According to HSE06 hybrid DFT, IrSbTe (space group Pca21) has a density of 11.17 g cm⁻³, a ⟨d$_{NN}$⟩ of 2.647 Å, a length of lattice vector a of 6.402 Å, a lattice parameter b of 6.410 Å, a c-axis length of 6.399 Å and a Sb–neighbour distance averaged over the 4 closest atoms of 2.677 Å. As measured, IrSbTe (pyrite type, P213) has a density of 11.2 g/cm³ (298 K, ordered, X-ray density).
According to HSE06 hybrid DFT, Ba1 Cd2 Rb2 S3 Se1 (space group Cm) has a density of 4.001 g cm⁻³, a ⟨d$_{NN}$⟩ of 2.836 Å, a length of lattice vector a of 17.06 Å, a lattice parameter b of 4.383 Å, a c-axis length of 8.691 Å and a conventional-cell β of 115.2 deg.
According to r2SCAN meta-GGA, HfZrIrGa3 (space group R3m) has a density of 11.22 g cm⁻³, a ⟨d$_{NN}$⟩ of 2.725 Å, a Hf–neighbour distance averaged over the 16 closest atoms of 3.082 Å and a Zr–neighbour distance averaged over the 16 closest atoms of 3.082 Å.
At the r2SCAN meta-GGA level, YNi3AlTl (space group Imma) shows a density of 8.496 g cm⁻³, a ⟨d$_{NN}$⟩ of 2.558 Å, a length of lattice vector a of 8.275 Å, a lattice parameter b of 8.655 Å, a c-axis length of 5.418 Å and an Al–neighbour distance averaged over the 8 closest atoms of 2.585 Å.
At the r2SCAN+rVV10 level, ordered Sn$_{0.125}$Ge$_{0.875}$Se (space group Cm) shows a density of 5.407 g cm⁻³, a ⟨d$_{NN}$⟩ of 2.566 Å, a length of lattice vector a of 9.056 Å, a lattice parameter b of 7.691 Å, a c-axis length of 11.10 Å and a conventional-cell β of 90.03 deg.
According to HSE06 hybrid DFT, Ba3SrO8 (space group Fmmm) has a density of 4.972 g cm⁻³, a ⟨d$_{NN}$⟩ of 1.879 Å, a length of lattice vector a of 8.813 Å, a lattice parameter b of 9.220 Å, a c-axis length of 10.32 Å and a Sr–neighbour distance averaged over the 8 closest atoms of 2.625 Å.
At the DFT (PBEsol) level, marcasite FeS$_{2}$ shows a density of 5.114 g cm⁻³, a ⟨d$_{NN}$⟩ of 2.192 Å, a length of lattice vector a of 4.367 Å, a lattice parameter b of 5.333 Å, a c-axis length of 3.344 Å and a mean S NN distance of 2.192 Å. As measured, it has a density of 4.89 g/cm³ (marcasite, specific gravity) and a = 4.445, b = 5.425, c = 3.386 Å (diffraction, on the paper's own axes).
According to DFT (PBEsol), B4 La2 Mn3 Ti1 (space group C222) has a density of 6.337 g cm⁻³, a ⟨d$_{NN}$⟩ of 2.222 Å, a length of lattice vector a of 5.017 Å, a lattice parameter b of 11.09 Å, a c-axis length of 5.027 Å and a Mn–neighbour distance averaged over the 4 closest atoms of 2.070 Å.
At the DFT (PBEsol) level, ordered PtTe$_{0.75}$Se$_{1.25}$ (space group Pm) shows a density of 10.00 g cm⁻³, a ⟨d$_{NN}$⟩ of 2.565 Å, a length of lattice vector a of 5.001 Å, a lattice parameter b of 3.890 Å, a c-axis length of 13.29 Å and a conventional-cell β of 91.08 deg.
At the r2SCAN meta-GGA level, Al3 Co2 Ir4 Ni2 Sc5 (space group Pm) shows a density of 9.146 g cm⁻³, a ⟨d$_{NN}$⟩ of 2.641 Å, a length of lattice vector a of 7.581 Å, a lattice parameter b of 4.381 Å, a c-axis length of 7.592 Å and a conventional-cell β of 109.4 deg.
According to r2SCAN meta-GGA, Co2 Mg1 O3 (space group Immm) (remark: not the ground state) has a density of 5.553 g cm⁻³, a ⟨d$_{NN}$⟩ of 2.099 Å, a length of lattice vector a of 3.032 Å, a lattice parameter b of 4.197 Å, a c-axis length of 8.939 Å and a Co–neighbour distance averaged over the 4 closest atoms of 2.115 Å.
At the r2SCAN+D3(BJ) level, Hf2 Te6 Ti1 (space group P$\bar{3}$1m) shows a density of 7.333 g cm⁻³, a ⟨d$_{NN}$⟩ of 2.814 Å, a length of lattice vector a of 6.768 Å, a c-axis length of 6.681 Å, a Ti–neighbour distance averaged over the 6 closest atoms of 2.800 Å and a Hf–neighbour distance averaged over the 6 closest atoms of 2.862 Å.